Computed values

tetragonal Al2CTe [#122]
functional: r2SCAN meta-GGA
largest eigenvalue of κ_lat (r2SCAN, phonon BTE, T = 300 K): 22.65 W/mK

cubic Sn2Sr6NF [#225]
functional: r2SCAN+rVV10
largest eigenvalue of κ_lat (r2SCAN, phonon BTE, T = 300 K): 1.72 W/mK

orthorhombic Sn2ZrO6 [#58], temperature: 300
functional: r2SCAN meta-GGA
largest eigenvalue of κ_lat (r2SCAN, phonon BTE, T = 300 K): 37.63 W/mK
mean κ_lat at 300 K with no phonon–isotope scattering (r2SCAN phonon BTE): 27.72 W/mK
4ph scattering rate Γ_4ph normalised by the total rate for heat-carrying modes at 300 K (BTE with r2SCAN force constants): 3.6 %
Λ at κ_cum/κ_L = 0.5 (r2SCAN phonon BTE, 300 K): 69.8 nm
r2SCAN phonon thermal conductivity in the a direction at 300 K from Boltzmann transport theory: 19.54 W/mK
phonon thermal conductivity along b at 300 K from r²SCAN Boltzmann transport calculations: 23.49 W/mK

wurtzite InAs, temperature: 300, grain: 50
functional: r2SCAN+rVV10
largest eigenvalue of κ_lat (r2SCAN, phonon BTE, T = 300 K): 25.26 W/mK
mean κ_lat at 300 K with no phonon–isotope scattering (r2SCAN phonon BTE): 24.56 W/mK
4ph scattering rate Γ_4ph normalised by the total rate for heat-carrying modes at 300 K (BTE with r2SCAN force constants): 27.8 %
Λ at κ_cum/κ_L = 0.5 (r2SCAN phonon BTE, 300 K): 377.5 nm
r2SCAN phonon thermal conductivity in the a direction at 300 K from Boltzmann transport theory: 24.15 W/mK
phonon thermal conductivity along b at 300 K from r²SCAN Boltzmann transport calculations: 24.15 W/mK
expt.: InAs (P63mc): thermal conductivity = 14 W/(m K) (nanostructure, 70 nm, along c, 295 K, 3-omega on suspended single nanowires)